Computed values

Crystal; Space group; System; Functional; Result; experiment
Cl6 Li2 Pd1(0001); P-31m, no. 162; -; HSE06, with the vacuum from r2SCAN+rVV10; "ionization potential from the HSE06 hybrid functional 8.78 eV; HSE06 electron affinity of the most stable surface 5.97 eV"; -
Br2 Ga2 O5 Ra3(001); I4/mmm, no. 139; -; HSE06, with the vacuum from r2SCAN+rVV10; "ionization potential from the HSE06 hybrid functional 7.73 eV; HSE06 electron affinity of the most stable surface 5.54 eV"; -
sodium trichloromercurate(001); Pnma, no. 62; -; HSE06, with the vacuum from r2SCAN+rVV10; "ionization potential from the HSE06 hybrid functional 7.66 eV; HSE06 electron affinity of the most stable surface 3.63 eV"; -
Al2 Cd1 Te4(001); I-42m, no. 121; -; HSE06, with the vacuum from r2SCAN+rVV10; "ionization potential from the HSE06 hybrid functional 5.24 eV; HSE06 electron affinity of the most stable surface 3.04 eV"; -
wurtzite gallium nitride(10-10); P63mc, no. 186; -; HSE06, with the vacuum from r2SCAN; "ionization potential from the HSE06 hybrid functional 6.39 eV; electron affinity χ calculated with HSE06 3.18 eV"; "electron affinity = 4.06 eV ((10-10) face, scanning tunnelling spectroscopy in vacuum); GaN (P63mc): ionisation energy = 7.5 eV (p-type; sum of electron affinity and band gap)"
KPb2(CO3)2F; P63/mmc; (0001) surface; HSE06, with the vacuum from r2SCAN+rVV10; "ionization potential from the HSE06 hybrid functional 6.25 eV; HSE06 electron affinity of the most stable surface 1.80 eV"; -
KNb3O6(SeO3)2; R-3m; (10-14) surface; HSE06, with the vacuum from r2SCAN+rVV10; "ionization potential from the HSE06 hybrid functional 8.58 eV; HSE06 electron affinity of the most stable surface 4.15 eV"; -
F1 K1 O1 Pb1(001); P4/nmm, no. 129; -; HSE06, with the vacuum from r2SCAN+rVV10; "ionization potential from the HSE06 hybrid functional 5.17 eV; electron affinity χ calculated with HSE06 1.23 eV"; -